Q: What does DFT (PBEsol) give for YAlCO (P63mc, hexagonal)?
A: The calculated band gap is 1.34 eV.

Q: What does LAK give for Pb2FeBiO6 (Fm-3m, cubic)?
A: The largest spin moment on one atom is 4.120 μB.

Q: What does PBE0 give for InAlWO6 (P-31c) (+2.4% biaxial strain in the (11-20) plane)?
A: The calculated smallest direct gap is 4.924 eV.

Q: What does HSE06 hybrid DFT give for Rb5RhTeO2 (P4/mmm, tetragonal) (on the lattice of Rb5RhSeO2)?
A: The net magnetic moment is 0.22 μB per atom.

Q: What does DFT (PBEsol) give for VP4 (C2/c, monoclinic) (+1% biaxial strain in the (100) plane)?
A: The density of states within about 0.2 eV of the Fermi level is 0.459 states/eV per atom, the energy relative to the unstrained cell is 2.287 meV/atom and the mean in-plane stress, positive in tension is 2.376 GPa.

Task: estimate the PET-OMAD-S+D3(BJ) (machine-learned potential) result for ordered Sc0.8Ga0.2N (I-4m2, tetragonal) (on the lattice of In4GaN5).
Answer: shear modulus (Hill average) 52.72 GPa, Young's modulus (Hill average) 136.8 GPa, elastic constant C11 201.1 GPa, elastic constant C12 47.54 GPa, elastic constant C13 86.49 GPa and elastic constant C33 167.4 GPa

Q: What does DFT-LDA give for CaTeSe2 (P4mm)?
A: The calculated band gap is 0.00 eV.

Task: estimate the r2SCAN meta-GGA result for CrFe2ZnN (P4/mmm, tetragonal) (remark: doubtful).
Answer: volume 11.0 Å³ per atom

Task: estimate the HSE06 hybrid DFT result for CdHg3Te4 (I-42m).
Answer: calculated smallest direct gap 0.297 eV

Task: estimate the r2SCAN meta-GGA result for Sc4NiIn3 (P4/mmm, tetragonal) (spins alternating (110) planes).
Answer: volume 20.7 Å³ per atom

As measured, C11H6ClO3P (P-1) has a volume of 11.48 Å³/atom (143 K, diffraction).
Task: estimate the r²SCAN+D3(BJ) result for C11H6ClO3P (P-1, triclinic).
Answer: volume 11.1 Å³ per atom

Task: estimate the PET-OMat-S (machine-learned potential) result for NbNi3Ge2 (P63/mmc, hexagonal).
Answer: shear modulus (Hill average) 60.05 GPa, Young's modulus (Hill average) 161.9 GPa, elastic constant C11 287.9 GPa, elastic constant C12 161.0 GPa, elastic constant C13 114.0 GPa and elastic constant C33 257.1 GPa

Task: estimate the r²SCAN+D3(BJ) result for ordered Ga0.875Al0.125Te0.25Se0.75 (P3m1, trigonal) (+2% uniaxial strain along [1-100]).
Answer: lattice constant a 3.890 Å, lattice constant c 32.41 Å, density 4.925 g/cm³, mean distance to the nearest neighbour 2.476 Å, shortest distance from Te to its first shell of neighbours 2.605 Å and longest distance from Te to its first shell of neighbours 2.614 Å

Q: What does r2SCAN meta-GGA give for LaY5Bi6 (C2/m, monoclinic) (-1.6% uniaxial strain along [100])?
A: The volume is 32.2 Å³ per atom.

Measurements on unstrained Si (Cmcm) find a smallest direct gap of 1.39 eV (powder, optical absorption edge).
Task: estimate the r²SCANh result for open-framework Si (Si24) (+1.6% uniaxial strain along [001], other dimensions held).
Answer: calculated smallest direct gap 1.258 eV

Q: What does rev-vdW-DF2 give for ordered Mg0.5Hg0.5S0.25Se0.75 (R3m, rhombohedral) (remark: doubtful: the gap is so narrow that the bands may be crossed or inverted)?
A: The calculated band gap is 0.02 eV.

Q: What does RPA@PBEsol give for Y2PdAg (Fm-3m) (remark: doubtful: it includes the strain energy of another functional's geometry)?
A: The formation energy is -0.60 eV per atom.

Q: What does HSE06 hybrid DFT give for L10 FeNi (P4/mmm)?
A: The calculated band gap is 0.00 eV.

Task: estimate the DFT (PBEsol) result for LaAu4Al3 (P4/mmm, tetragonal).
Answer: volume 19.6 Å³ per atom

Task: estimate the r2SCAN meta-GGA result for GeC (P3m1, trigonal) (on the lattice of SiC).
Answer: density of states within about 0.2 eV of the Fermi level 0.220 states/eV per atom

Q: What does PET-OMat-S (machine-learned potential) give for MnCu3Fe6Al6 (C2, monoclinic) (-0.5% biaxial strain in the (010) plane)?
A: The volume is 12.0 Å³ per atom.

Task: estimate the HSE06 hybrid DFT result for Sr4CaO5 (I4/m).
Answer: calculated smallest direct gap 4.976 eV

Q: What does rVV10 give for NbTi2Te6 (C2/m) (remark: without LO-TO splitting)?
A: The highest zone-center phonon frequency is 248 cm⁻¹.

Task: estimate the HSE06 hybrid DFT result for GdAgOTe (P4/nmm, tetragonal).
Answer: calculated band gap 2.12 eV